Within PET-MAD-S 1.6 (machine-learned potential), WNbVC₃ (space group I4mm) (uniaxial [100] strain of +1.5%) is found to have a mean atomic volume of 10.3 Å³/atom.
GaHf₂Sb₃ (space group P4̄m2) was studied in mBEEF, where its mean atomic volume equals 21.4 Å³/atom.
Within MS-B86bl, InAl₂P₂Bi (space group Cm) is found to have a mean atomic volume of 25.9 Å³/atom.
Mg2GaAl2 (space group P2/m) was studied in DFT-PBEsol, where its mean atomic volume equals 18.5 Å³/atom.
Within DFT (LDA), HgCd₃STe₃ (space group P3m1) (uniaxial [112̄0] strain of -1.5%) is found to have a mean atomic volume of 30.7 Å³/atom.
NaLuSe2 (space group R-3m) was studied in r2SCAN50, where its mean atomic volume equals 24.5 Å³/atom.
Within DFT-r2SCAN, Ir₅Ta₃ (space group Amm2) (under an applied pressure of 6 GPa) is found to have a mean atomic volume of 15.1 Å³/atom.
Within DFT-PBEsol, MgMn2P2 (space group P-3m1) is found to have a mean atomic volume of 14.4 Å³/atom.
SnInAgTe₄ (space group I4̄) was studied in DFT-HSE06, where its mean atomic volume equals 35.2 Å³/atom.
Within DFT-PBEsol, orthorhombic tridymite (SiO₂) (space group C222₁) (uniaxial [100] strain of -0.8%) is found to have a mean atomic volume of 15.1 Å³/atom. When unstrained SiO2 (C2221) is measured, the volume is 15.08 Å³/atom (diffraction).
PdPt₂Si (space group Fmmm) was studied in DFT-PBEsol, where its mean atomic volume equals 14.3 Å³/atom.
Within MACE-MPA-0 (machine-learned potential), SnAl₂Mn₃ (space group P3̄m1) is found to have a mean atomic volume of 14.6 Å³/atom.
Mg₂Cs₂AsSb (space group P4mm) was studied in DFT (LDA), where its mean atomic volume equals 31.1 Å³/atom.
Within SG4, CoZrSi₂ (space group R3̄m) is found to have a mean atomic volume of 14.2 Å³/atom.
TeSe₂ (space group C2/m) ((100)-plane biaxial strain: -1.5%) was studied in rev-vdW-DF2, where its mean atomic volume equals 31.4 Å³/atom.
Within DFT-PBEsol, Lu₂BaS₄ (space group Fd3̄m) is found to have a mean atomic volume of 27.8 Å³/atom. Measurements on Lu2BaS4 (Pnma) find a volume of 24.44 Å³/atom (293 K, diffraction).
RuCuAl4 (space group P4/mcc) was studied in rev-vdW-DF2, where its mean atomic volume equals 15.7 Å³/atom.
NbAu₃Te₄ (space group P4̄3m) was studied in r2SCAN+SOC, where its mean atomic volume equals 30.6 Å³/atom.
Ge₇Si₅C₂ (space group R3m) was studied in optB88-vdW, where its mean atomic volume equals 19.4 Å³/atom.
BiCa₄S₂I (space group I4/mmm) was studied in DFT-r2SCAN, where its mean atomic volume equals 28.8 Å³/atom.
Within TM, Hf₅Sc (space group P6̄2m) is found to have a mean atomic volume of 22.1 Å³/atom.
chalcopyrite AgAlSe2 (space group I-42d) was studied in DFT-r2SCAN, where its mean atomic volume equals 24.6 Å³/atom. In the lab, it shows a volume of 23.83 Å³/atom (diffraction).
Within DFT (LDA), beta-Nb₂C is found to have a mean atomic volume of 13.4 Å³/atom.
Within MACE-MPA-0 (machine-learned potential), TaNbCo6Al4 (space group I4/mmm) (-0.75% biaxial strain in the (001) plane) is found to have a mean atomic volume of 12.5 Å³/atom.